First-principles data

MACE-MPA-0 (machine-learned potential) predicts that pyrite-type PtP2 in Pa-3 has a formation energy of -0.7 eV/atom.
DFT-PBE gives the Ga2NAs(11-20) surface in #156 (3.6 Å slab) a calculated band gap of 2.0 eV.
rev-vdW-DF2 predicts that a 2D sheet of ZrSn2S3Se3 in #8 (2-layer) has a calculated smallest direct gap of 0.535 eV.
Measurements on bulk GeBi2Te4 (alloy, R-3m) find a band gap of 0.18 eV (10 K, photon-energy-dependent ARPES). DFT-HSE06 predicts that a sheet of GeBi2Te4 in R3m (1 layer) has a calculated band gap of 0.6 eV.
r2SCAN+D3(BJ)-ATM gives Ga2BSbAs2 in #156 a calculated smallest direct gap of 1.054 eV.
DFT-r2SCAN gives the Na3As-type Rb3As(0001) surface (16.3 Å slab) a surface energy of 0.2 J/m2.
DFT-PBE predicts that TiGeSi in #15 has a lattice constant a of 4.934 Å, a lattice constant b of 8.469 Å and a lattice constant c of 4.996 Å.
DFT-PBE predicts that PtCuSn2 in #58 has a density of states within about 0.2 eV of the Fermi level of 0.349 states/eV per atom.